Simulation summary

In the lab, Co3Sn2S2 (R-3m) shows a band gap of 0 eV (a metal, no gap). We ran vdW-DF2 on Co3Sn2S2 [R-3m] and found that its theoretical E_gap is 0.0 eV. We ran r²SCAN+rVV10 on PtS2F2 [C2/m] (under 3 GPa) and found that its unit-cell parameter a is 6.798 angstrom, its length of lattice vector b is 3.127 angstrom, its c is 8.409 angstrom, its volumetric mass density is 5.805 g/cm³, its mean nearest-neighbour distance is 1.961 angstrom and its shortest Pt–neighbor distance in the first coordination shell is 2.019 angstrom. When W2TiSiC4 [P3m1] is calculated with hybrid DFT (HSE06), the lowest zone-center optical phonon frequency (negative if imaginary) is 58.94 cm⁻¹. We ran DFT-PBEsol on BaSrHfS4 [Cmmm] (biaxially strained by -0.5% in the (001) plane) and found that its E(ε) − E(0) is 0.437 meV per atom and its mean biaxial stress (tension positive) is -0.546 GPa. When MoV2C [Cmcm] is calculated with DFT (r2SCAN), the density of states within about 0.2 eV of the Fermi energy is 0.458 states/eV per atom. When Ca2MnBiO6 [C2/m] (uniaxial strain ε = -2.4% along [010]) is calculated with hybrid DFT (HSE06), the maximum spin magnetic moment on a single atom is 3.153 μ_B. When Ta5Nb [P-3m1] (uniaxial strain ε = +0.75% along [0001]) is calculated with DFT-PBEsol, the density of states within about 0.2 eV of the Fermi energy is 1.282 states/eV per atom, the E(ε) − E(0) is 0.537 meV per atom and the σ_uniaxial (tensile > 0) is 1.408 GPa. When SnZn5Se5Te [P3m1] is calculated with DFT (r2SCAN), the mean atomic volume is 26 Å^3/atom. We ran DFT-PBEsol on Ca2Co2N3 [C2/m] and found that its net magnetic moment μ is 0.0 Bohr magnetons per atom. When CsLiTeBr4Cl2 [C2] (at 4 GPa) is calculated with evGW0@r²SCAN, the theoretical E_gap is 4.0 eV. We ran DFT (r2SCAN) on Ga2AlP3 [Cm] (under 3 GPa) (remark: doubtful) and found that its electron band mass is 0.29 m_0. When PdCu5Sn2 [Pmm2] is calculated with mBEEF (remark: doubtful: it includes the strain energy of another functional's geometry), the E_form is -0.1 eV atom⁻¹. When MoCr5AlGa [Pmm2] is calculated with DFT (r2SCAN), the unit-cell parameter a is 4.614 angstrom, the length of lattice vector b is 4.618 angstrom, the c is 4.656 angstrom, the volumetric mass density is 7.577 g/cm³, the mean nearest-neighbour distance is 2.348 angstrom and the shortest Al–neighbor distance in the first coordination shell is 2.554 angstrom. When Co10NiPtAl4 [Imm2] (uniaxial strain ε = -4.5% along [100]) is calculated with EAM (force field), the E(ε) − E(0) is 9.355 meV per atom and the σ_uniaxial (tensile > 0) is -5.936 GPa. When NbCo4Mo5 [P4/mmm] is calculated with GAM (remark: doubtful), the density of states within about 0.2 eV of the Fermi energy is 1.103 states/eV per atom. We ran hybrid DFT (HSE06) on In4Co [Ibam] (at the lattice parameters of Mg4Co) (remark: doubtful) and found that its net magnetic moment μ is 0.3 Bohr magnetons per atom. When Al4BAs3Sb2 [Cm] is calculated with MACE-MPA-0 (machine-learned potential), the lowest zone-center optical phonon frequency (negative if imaginary) is 72.25 cm⁻¹. When Ba2SrY3Ag3Al3 [Imm2] (at the lattice parameters of Ba2SrY3Ag3In3) is calculated with HSE12, the theoretical E_gap is 0.0 eV. When AgBi2F8 [C2/m] is calculated with DFT-PBEsol, the density of states within about 0.4 eV of the Fermi energy is 0.341 states/eV per atom, the Hill shear modulus is 27.45 GPa, the VRH Young's modulus is 74.08 GPa, the Poisson's ratio (Voigt–Reuss–Hill average) is 0.349, the longitudinal acoustic velocity (polycrystalline average) is 3.880 km/s and the transverse elastic wave velocity in the polycrystal is 1.867 km/s. We ran rVV10 on Nb2MoSe6 [C2/m] and found that its mean atomic volume is 23 Å^3/atom. When MgAg2SiS2TeSe [Cc] is calculated with DFT-PBEsol, the E_form is -0.3 eV atom⁻¹. We ran DFT (r2SCAN) on antiperovskite Ba3SnO (uniaxial strain ε = -3% along [001]) and found that its lowest zone-center optical phonon frequency (negative if imaginary) is 37.84 cm⁻¹. When Na2TlInCl4 [Imma] (at the lattice parameters of Na2TlInBr4) is calculated with DFT (LDA), the electron band mass is 0.66 m_0. We ran DFT-PBEsol on CuInSi2O6 [R3] (biaxially strained by +1% in the (0001) plane) (remark: doubtful: the gap is so narrow that the bands may be inverted) and found that its direction-averaged hole mass mh (harmonic mean) is 3.783 m_0. We ran DFT (r2SCAN) on BaFeCoP2 [I-4m2] and found that its unit-cell parameter a is 3.740 angstrom, its c is 12.59 angstrom, its volumetric mass density is 5.920 g/cm³ and its mean nearest-neighbour distance is 2.414 angstrom. We ran r²SCAN+rVV10 on Zn6SnSSe6 [R3m] and found that its mean atomic volume is 24 Å^3/atom. We ran DFT (r2SCAN) on BaZrPbO5 [C2/c] (biaxially strained by +1% in the (100) plane) and found that its electron band mass is 0.41 m_0. Experimentally, unstrained MgSiO3 (R-3) has a volume of 8.75 Å³/atom (diffraction). We ran rigid-ion Morse (force field) on ilmenite-type MgSiO3 (uniaxial strain ε = -4.5% along [1-100]) and found that its mean atomic volume is 9 Å^3/atom. We ran PBEsol+DMFT on MgMnCuPt [F-43m] (remark: not the ground state) and found that its theoretical E_gap is 0.0 eV. When WAl5 [R32] (biaxially strained by +1% in the (10-10) plane) is calculated with DFT (r2SCAN), the density of states within about 0.2 eV of the Fermi energy is 0.257 states/eV per atom, the E(ε) − E(0) is 2.858 meV per atom and the mean biaxial stress (tension positive) is 3.034 GPa. We ran DFT (r2SCAN) on NbNiMo4 [Cmmm] (at the lattice parameters of NbWMo4) and found that its Debye temperature from elastic constants is 337.8 K. When Ti7Ni [Im-3m] is calculated with hybrid DFT (HSE06) (remark: without LO-TO splitting), the top zone-centre optical mode is 232 cm⁻¹.